At the SevenNet-l3i5 (machine-learned potential) level, anti-CdI2-type Ti2O shows a volume of 12 Å³ per atom.
At the r2SCAN+SOC level, C-site As (As_C) (site 2 of 7) in Sn2Si6C7Ge [Cm, #8] (on 1 of 14 sublattice sites) (remark: doubtful: it includes the strain energy of another functional's geometry) shows a substitution energy of 3.1 eV.
At the r2SCAN+SOC level, a (100)-oriented RhIrLaSb2 surface [P4/nmm, #129] (thickness t = 9.1 Å) shows a work function of 4.1 eV.
According to r2SCAN meta-GGA, a (010)-oriented Mo2W4Nb surface [Fmm2, #42] (thickness t = 8.9 Å) has a work function of 4.7 eV.
At the r2SCAN meta-GGA level, Ta-site Nb (Nb_Ta) (site 3 of 3) in TaVC2 [P3, #143] (on 1 of 9 sublattice sites) shows a density of states within about 0.4 eV of the Fermi level of 0.446 states/eV per atom.
According to HSE06 hybrid DFT, a neutral In vacancy (V_In) (5-fold site) in In4Rb [I4/mmm, #139] (simulation box of 25 atoms) has a density of states within about 0.4 eV of the Fermi level of 0.354 states/eV per atom.
At the SCAN+rVV10 level, Sn2Ge13Si [P3m1] shows a computed gap between filled and empty levels of 0.000 eV.
According to DFT (PBEsol), Pb5SnO8 [P2/m, #10] has an onset of strong absorption (10 per μm) of 2.216 eV, a reflectance at 589 nm of 26.47 %, a refractive index at 589 nm of 3.070, an extinction coefficient at 589 nm of 0.367, a refractive index at 193 nm of 1.930 and an extinction coefficient at 193 nm of 1.650.
According to r2SCAN meta-GGA, Sc-site Mn (Mn_Sc) in AlZnCuSc [F-43m, #216] (on 1 of 8 sublattice sites) has a density of states within about 0.4 eV of the Fermi level of 0.278 states/eV per atom, a spin polarisation near the Fermi level of 1.78 %, a net spin moment of the cell of 4.551 μB and a largest spin moment on one atom of 3.881 μB.
At the GAM level, ZrAg3NaS4 [P-43m, #215] shows a mean electronic relative permittivity of 4.356, a long-wavelength refractive index (mean over directions) of 2.087 and a birefringence (extraordinary less ordinary index) of 0.000.
At the SevenNet-0 (machine-learned potential) level, Ti3RhZn2 [P4mm] shows an energy of formation of -0.4 eV per atom.
According to HSE06 hybrid DFT, MgZnHg2SeTe3 [Pmm2] has a mean electron mass of 0.09 electron masses.
At the HSE06 hybrid DFT level, a neutral Si vacancy (V_Si) (site 3 of 6) in Sn2Si6C5Ge3 [Pm, #6] (simulation box of 32 atoms) shows a density of states within about 0.4 eV of the Fermi level of 0.131 states/eV per atom.
At the HSE06 hybrid DFT level, the (100) surface of BaIrCu [C2/m] (10.6 Å film) shows a computed band gap of 0.0 eV.
According to MS1, a sheet of HfTiSnS6 [R3] (2 layers) has a hole mass (harmonic mean over directions) of 0.343 m_e.
At the r2SCAN meta-GGA level, Ni-site Pd (Pd_Ni) (site 1 of 2) in kagome-staircase V2Ni3O8 (on 1 of 6 sublattice sites) (remark: doubtful: the run may have ended in a false, metastable or unconverged electronic or spin state) shows a computed widest gap near the Fermi level of 0.400 eV and a computed gap between filled and empty levels of 0.250 eV. Experiment gives undoped V2Ni3O8 (Kagome staircase, Cmce) a band gap of 2.29 eV (single crystal, 300 K, optical absorption).
According to HSE06 hybrid DFT, the (101) surface of Mo4BSi [P4/mcc] (9.2 Å film) (remark: doubtful: it includes the strain energy of another functional's geometry) has a surface energy of 2.7 J/m².
At the r2SCAN meta-GGA level, Ga substituting for Ge in chalcopyrite ZnGeAs2 [I-42d] (1 in 10) (remark: doubtful) shows a substitution energy of -0.3 eV.
According to HISS, a neutral Te vacancy (V_Te) in a sheet of InTe (simulation box of 36 atoms) (remark: doubtful) has an ionization potential of 5.7 eV.
At the DFT (PBEsol) level, a (001)-cut slab of Zr3As2 (ca. 10 Å thick) shows a work function of 4.0 eV.
According to HSE03, a (10-10)-oriented Co2Sc surface [P6_3/mmc, #194] (thickness t = 12.4 Å) has a density of states within about 0.2 eV of the Fermi level of 0.356 states/eV per atom, a spin polarisation near the Fermi level of 20.22 % and a largest spin moment on one atom of 2.118 μB.
At the SCAN level, a neutral Mg-on-Al antisite in Mg3RhAl3Si2 [P31m] (54-atom cell, from the pure elements) (remark: doubtful: it includes the strain energy of another functional's geometry) shows a defect formation energy of 0.6 eV.
According to r2SCAN meta-GGA, a neutral Rb self-interstitial (Rb_i) in VCaRbCl6 [P312, #149] (simulation box of 27 atoms) (remark: doubtful) has a computed widest gap near the Fermi level of 1.812 eV and a computed gap between filled and empty levels of 0.000 eV.
At the r2SCAN meta-GGA level, Ga4Al2N2P3As [P1, #1] shows an energy of mixing from Ga6N2P3As and Al6N2P3As in the Cm structure of 25.05 meV/atom.
At the r2SCAN meta-GGA level, a (010)-oriented anti-PbCl2-type Cs2S surface (thickness t = 13.2 Å) shows a surface energy of 0.2 J/m².
At the HSE06 hybrid DFT level, a (11-20)-oriented Ti3ZrC2S2 surface [P3m1, #156] (thickness t = 8.1 Å) (remark: doubtful: it includes the strain energy of another functional's geometry) shows a surface energy of 2.4 J/m².
According to HSE06 hybrid DFT, a (11-20)-oriented Ni2CoFe surface [P-3m1, #164] (thickness t = 3.7 Å) has a computed band gap of 0.0 eV.
At the r2SCAN meta-GGA level, a (100) film of Ni5Ge (about 11 Å thick, with Pd for the outermost Ni) shows a density of states within about 0.2 eV of the Fermi level of 0.806 states/eV per atom, a spin polarisation near the Fermi level of -49.28 % and a largest spin moment on one atom of 0.553 μB.
At the r2SCAN meta-GGA level, a neutral Ba-on-Ca antisite defect (Ba_Ca) in ordered Ba0.75Ca0.25 [P4/mmm, #123] (Ca-rich case, periodic cell with 32 atoms) shows a defect formation energy of -0.1 eV.
According to DFT (PBEsol), a neutral In vacancy (V_In) (next to 1 P and 3 Sb) in ordered InP0.5Sb0.5 [Ima2, #46] (relative to the pure elements, supercell of 32 atoms) has a defect formation energy of 1.8 eV.
At the r2SCAN meta-GGA level, a (110)-oriented AlFeRuTa surface [F-43m, #216] (thickness t = 4.2 Å) shows a mean distance to the nearest neighbour of 2.503 Å, a distance between the film's outermost nuclei of 2.338 Å and a shortest distance between two atoms of 2.470 Å.
At the HSE06+D3(BJ) level, Te-site Bi (Bi_Te) in NbZrSe2Te2 [P2/m, #10] (on 1 of 8 sublattice sites) (remark: doubtful: the cells may differ in a second way, such as a distortion that only some of them made, so their differences needn't come from the stated change) shows a substitution energy of 1.2 eV.